Computed values

SrCrP2O7 (P21/c)
functional: r²SCAN+U
cell volume per atom: 12.9 Å³ per atom
expt.: volume 12.87 Å³/atom (293 K, diffraction)

rock-salt ThGe
functional: r²SCAN+rVV10
cell volume per atom: 28.0 Å³ per atom
expt.: volume 27.63 Å³/atom (diffraction)